| crystal | symmetry | functional | result | experiment |
|---|---|---|---|---|
| orthorhombic Li2SnTeO6 | Pnn2, orthorhombic | HSE06 | computed lowest direct bandgap 4.28 eV; computed electronic band gap Eg with SOC included 4.28 eV | band gap = 4.0 eV |
| yavapaiite-type SrGe(PO4)2 | C2/m, monoclinic | HSE06 | computed lowest direct bandgap 6.64 eV | - |
| tetragonal ordered Mg0.5Zn0.5Se | P-4m2, tetragonal | HSE06 | computed lowest direct bandgap 2.94 eV | - |
| cubic ordered In0.75Ga0.25P | P-43m, cubic | r2SCAN | computed lowest direct bandgap 1.22 eV | In0.75Ga0.25P (P63mc): band gap = 1.6 eV (nanostructure, 10 K, photoluminescence assigned to band-to-band emission) |
| tetragonal In2MoO6 | P4_2/mnm, tetragonal | HSE06 | computed lowest direct bandgap 2.33 eV | - |
| perovskite CdHfO3 | - | HSE06 | computed lowest direct bandgap 4.06 eV | - |
| orthorhombic Zn3SeS2 | Fdd2, orthorhombic | HSE06 | computed lowest direct bandgap 3.05 eV | - |
| rhombohedral CaZrO3 | R3c, rhombohedral | HSE06 | computed lowest direct bandgap 6.18 eV | - |
| rhombohedral LaGaSe2 | R-3m, rhombohedral | HSE06 | computed lowest direct bandgap 2.24 eV; ρ 5.12 g/cc; energy relative to competing phases 157 meV per atom | - |
| tetragonal Be2PbGeAs4 | I-4, tetragonal | HSE06 | computed lowest direct bandgap 0.96 eV | - |
| Sn2As2Te5 | Cm | HSE06 | computed lowest direct bandgap 0.36 eV | - |
| rock-salt SrO | - | r2SCAN | computed lowest direct bandgap 3.88 eV | smallest direct gap = 5.79 eV (NaCl type, single crystal, 2 K, direct gap at X point) |
| monoclinic Ca2Mn3O8 | C2/m, monoclinic | r2SCAN+U | computed lowest direct bandgap 2.15 eV | - |
| tetragonal Ca2LaAgF8 | I4/mmm, tetragonal | HSE06 | computed lowest direct bandgap 5.68 eV | - |
| As2Se2S | C2/m | HSE06+D3 | computed lowest direct bandgap 1.18 eV; ρ 5.18 g/cc; energy relative to competing phases 27 meV per atom | - |
| triclinic Mg8V5O16 | P1, triclinic | HSE06 | computed lowest direct bandgap 1.47 eV | - |
| Ba3In2P4 | C2/c | HSE06 | computed lowest direct bandgap 1.82 eV | - |
| monoclinic Mg2Sn2As3P | C2, monoclinic | HSE06 | computed lowest direct bandgap 1.49 eV | - |
| monoclinic MgSb4O9 | P2/c, monoclinic | HSE06 | computed lowest direct bandgap 3.70 eV; ρ 5.87 g/cc; energy relative to competing phases 114 meV per atom | - |
| orthorhombic ZnAlSbTe | Pmm2, orthorhombic | HSE06 | computed lowest direct bandgap 1.48 eV; computed electronic band gap Eg with SOC included 1.16 eV; ρ 4.84 g/cc; energy relative to competing phases 51 meV per atom | - |
| monoclinic La4MgMo2O12 | C2/m, monoclinic | r2SCAN | computed lowest direct bandgap 1.73 eV; computed electronic band gap Eg with SOC included 1.67 eV | - |
| rhombohedral TlLaS2 | R-3m, rhombohedral | HSE06 | computed lowest direct bandgap 3.23 eV | - |
| high-temperature cubic KClO4 | - | HSE06 | computed lowest direct bandgap 7.22 eV | KClO4 (Pnma): band gap = 6.0 eV (approximate value) |
| orthorhombic ordered CdTe0.75S0.25 | Pmm2, orthorhombic | HSE06 | computed lowest direct bandgap 1.35 eV; computed electronic band gap Eg with SOC included 1.14 eV | - |